formula & space group & experiment & method & volume per atom [Å3/atom] \\
\hline
platinum monosilicide (PtSi) & Pmmn & PtSi (Pnma): volume 14.79 Å³/atom (diffraction) & r²SCAN & 15 \\